Calculations on the cesium strontium cadmium chloride Cs2SrCdCl6 (space group Fm-3m) ((110) biaxial strain, ε = +0.8%) with DD-PBE0 yield a calculated direct gap Eg,dir of 7.393 eV.

Calculations on the magnesium cadmium mercury sulfide MgCd2HgS4 (space group Pm) (under uniaxial strain of -1.2% in the [001] direction) with rSCAN yield a calculated direct gap Eg,dir of 1.507 eV.

Calculations on K3H2F (space group I4/mmm) with evGW0@r2SCAN yield a calculated direct gap Eg,dir of 7.500 eV.

Calculations on Al7P4Sb3 (space group R3m) with HISS yield a calculated direct gap Eg,dir of 1.517 eV.

With r2SCAN+rVV10, we obtain for h-BN (space group P63/mmc) (+3.6% shear strain between [11-20] and [0001]) a calculated direct gap Eg,dir of 5.093 eV. Measurements on BN (hexagonal (layered), P63/mmc) find a smallest direct gap of 6.42 eV (film, 300 K, photocurrent excitation spectroscopy).

With HSE06, we obtain for RbTlCuAuI4 (space group C2) a calculated direct gap Eg,dir of 3.762 eV.

With HSE06, we obtain for BeMgZn2S4 (space group P-42m) (-1.5% biaxial strain in the (100) plane, other dimensions held) a calculated direct gap Eg,dir of 4.251 eV.

Calculations on ZrO2 (space group C2/m) (on the lattice of SnO2) with PBEsol yield a calculated direct gap Eg,dir of 4.410 eV. As measured, unstrained ZrO2 (monoclinic, P21/c) has a smallest direct gap of 5.3 eV (electron energy loss spectroscopy).

With HSE06, we obtain for the copper tin sulfide Cu2SnS3 (space group Imm2) (at 12 gigapascals) a calculated direct gap Eg,dir of 0.873 eV.

With HSE06, we obtain for ordered BeSe0.5Te0.5 (space group I-42d) ((100) biaxial strain, ε = +2.25%) a calculated direct gap Eg,dir of 3.053 eV.

Calculations on Ag3Mg2BiO6 (space group C2/m) (on the lattice of Na3Mg2BiO6) with HISS+SOC (remark: doubtful) yield a calculated direct gap Eg,dir of 2.274 eV.

Calculations on the strontium selenide Sr2Se3 (space group I41md) with r²SCAN yield a calculated direct gap Eg,dir of 0.696 eV.

With evGW0@PBEsol, we obtain for the hafnium zirconium tin sulfide HfZrSnS6 (space group Cm) ((001) biaxial strain, ε = +2%) a calculated direct gap Eg,dir of 1.984 eV.

With HISS, we obtain for 1T-TiS2 (applied [1-100]–[11-20] shear of +1.2%) a calculated direct gap Eg,dir of 1.481 eV.

Calculations on the cadmium zinc telluride Cd5ZnTe6 (space group P3m1) with BEEF-vdW yield a calculated direct gap Eg,dir of 0.510 eV.

With r2SCAN+rVV10+SOC, we obtain for Pb2ZnSSe2 (space group P3m1) a calculated direct gap Eg,dir of 1.025 eV.